According to PBEsol, MgZnO2 (P3m1) (+3% biaxial strain in the (0001) plane) (remark: without LO-TO splitting) has a highest Γ-point phonon frequency of 513 cm^-1. According to GFN1-xTB (tight binding), MoTiS₃Se (No. 156) (remark: doubtful: it relaxed to a cell whose proportions differ from the given one's by over 8%; without LO-TO splitting) has a highest Γ-point phonon frequency of 359 cm^-1. At the MACE-MPA-0 (machine-learned potential) level, BiMgSr₂O₆ (No. 225) (remark: without LO-TO splitting) shows a highest Γ-point phonon frequency of 667 cm^-1. According to PET-OMAD-S (machine-learned potential), Hg₂PbSSe₂ (No. 164) (remark: without LO-TO splitting) has a highest Γ-point phonon frequency of 180 cm^-1. At the PBEsol level, ordered In₀.₂₅Al₀.₇₅N (No. 156) (at 15 GPa) (remark: without LO-TO splitting) shows a highest Γ-point phonon frequency of 876 cm^-1. At the MACE-MPA-0+D3(BJ) (machine-learned potential) level, 3R-MoS2 (R3m) (+2.25% biaxial strain in the (0001) plane) (remark: without LO-TO splitting) shows a highest Γ-point phonon frequency of 465 cm^-1. Experimentally, unstrained MoS2 (P63/mmc) has a highest zone-centre phonon of 470 cm⁻¹ (300 K, infrared reflectivity). At the PBEsol level, L12 Pd₃Ti (No. 221) (remark: without LO-TO splitting) shows a highest Γ-point phonon frequency of 219 cm^-1. At the PET-MAD-S 1.6+D3(BJ) (machine-learned potential) level, t-Te (+2% biaxial strain parallel to (0001), zero out-of-plane strain) (remark: without LO-TO splitting) shows a highest Γ-point phonon frequency of 137 cm^-1. In experiments on unstrained Te (P3221), the highest zone-centre phonon is 141 cm⁻¹ (Raman at room temperature). At the SevenNet-0 (machine-learned potential) level, PbGeO₄ (No. 65) (remark: without LO-TO splitting) shows a highest Γ-point phonon frequency of 668 cm^-1. At the PET-OMAD-S (machine-learned potential) level, ordered Sn₀.₅Ge₀.₅ (No. 51) (+1.5% shear deformation between [100] and [010]) (remark: without LO-TO splitting) shows a highest Γ-point phonon frequency of 233 cm^-1. According to PET-OMat-S (machine-learned potential), Al₂TaTi (No. 123) (remark: without LO-TO splitting) has a highest Γ-point phonon frequency of 305 cm^-1. According to LDA, PbBr₂ (No. 64) (+1% biaxial strain parallel to (001), zero out-of-plane strain) (remark: without LO-TO splitting) has a highest Γ-point phonon frequency of 150 cm^-1. At the GFN1-xTB (tight binding) level, hexagonal close-packed Ti ([11̄00] axis strained uniaxially by +0.5%) (remark: without LO-TO splitting) shows a highest Γ-point phonon frequency of 307 cm^-1. At the PBE+D3(BJ) level, CrMoO₆ (No. 6) (remark: without LO-TO splitting) shows a highest Γ-point phonon frequency of 1027 cm^-1. At the PBEsol level, ordered K₀.₄Na₀.₆I (No. 139) (remark: without LO-TO splitting) shows a highest Γ-point phonon frequency of 163 cm^-1. At the PET-OMat-S+D3(BJ) (machine-learned potential) level, cubic TiSrO₃ (No. 221) (with the lattice vectors of BaTiO₃) (remark: without LO-TO splitting) shows a highest Γ-point phonon frequency of 469 cm^-1. Experimentally, unstrained TiSrO3 (cubic perovskite, Pm-3m) has a highest zone-centre phonon of 546.1 cm⁻¹ (single crystal, 300 K, FTIR reflectivity). According to PBE, LiAg7 (Fm-3m) (remark: without LO-TO splitting) has a highest Γ-point phonon frequency of 267 cm^-1. At the LDA level, InTe (No. 160) (remark: without LO-TO splitting) shows a highest Γ-point phonon frequency of 208 cm^-1. According to r2SCAN, InC (No. 194) (remark: without LO-TO splitting) has a highest Γ-point phonon frequency of 489 cm^-1. According to PET-OMat-S (machine-learned potential), PdCoSi (No. 216) (remark: without LO-TO splitting) has a highest Γ-point phonon frequency of 360 cm^-1. At the GFN1-xTB (tight binding) level, ZB GaAs (+3% biaxial strain parallel to (001), zero out-of-plane strain) (remark: without LO-TO splitting) shows a highest Γ-point phonon frequency of 192 cm^-1. In the lab, unstrained GaAs (F-43m) shows a highest zone-centre phonon of 268.2 cm⁻¹ (far-infrared ellipsometry). According to PW91, Cu2O (Pn-3m) (remark: without LO-TO splitting) has a highest Γ-point phonon frequency of 614 cm^-1. Experiment gives Cu2O (Pn-3m) a highest zone-centre phonon of 79 meV, or 637 cm⁻¹ (Γ4- (Γ15-) mode). According to r2SCAN, tetragonal TiBaO₃ (+0.5% isotropic strain within the (100) plane) (remark: without LO-TO splitting) has a highest Γ-point phonon frequency of 560 cm^-1. In experiments on unstrained TiBaO3 (tetragonal perovskite, P4mm), the highest zone-centre phonon is 520 cm⁻¹ (powder, 300 K, Raman spectroscopy). According to PBE, NbCoPb (F-43m) (+4.5% biaxial strain in the (110) plane) (remark: without LO-TO splitting) has a highest Γ-point phonon frequency of 221 cm^-1. According to PBEsol, BiLi₃ (No. 194) (remark: without LO-TO splitting) has a highest Γ-point phonon frequency of 405 cm^-1. At the PBEsol level, LaLuF6 (P2/m) (remark: without LO-TO splitting) shows a highest Γ-point phonon frequency of 448 cm^-1. At the MACE-MPA-0 (machine-learned potential) level, NiRuGeSi (No. 99) (remark: without LO-TO splitting) shows a highest Γ-point phonon frequency of 304 cm^-1. At the MACE-MPA-0 (machine-learned potential) level, rutile (TiO₂) (+1.5% isotropic strain within the (001) plane) (remark: without LO-TO splitting) shows a highest Γ-point phonon frequency of 733 cm^-1. In experiments on unstrained TiO2 (rutile, P42/mnm), the highest zone-centre phonon is 826 cm⁻¹ (Raman-active B2g mode). At the PBEsol level, Ge₃N₄ (No. 220) (remark: without LO-TO splitting) shows a highest Γ-point phonon frequency of 835 cm^-1. Measurements on Ge3N4 (Fd-3m) find a highest zone-centre phonon of 856 cm⁻¹ (powder, Raman spectroscopy). According to MACE-MPA-0 (machine-learned potential), Zr₂LaKO₆ (No. 38) (remark: without LO-TO splitting) has a highest Γ-point phonon frequency of 753 cm^-1. According to PET-MAD-S 1.6+D3(BJ) (machine-learned potential), KLiAu2S2 (Amm2) (+1.6% biaxial strain in the (001) plane, other dimensions held) (remark: without LO-TO splitting) has a highest Γ-point phonon frequency of 336 cm^-1. At the SevenNet-l3i5 (machine-learned potential) level, isoferroplatinum (FePt₃) (remark: not the ground state; without LO-TO splitting) shows a highest Γ-point phonon frequency of 189 cm^-1.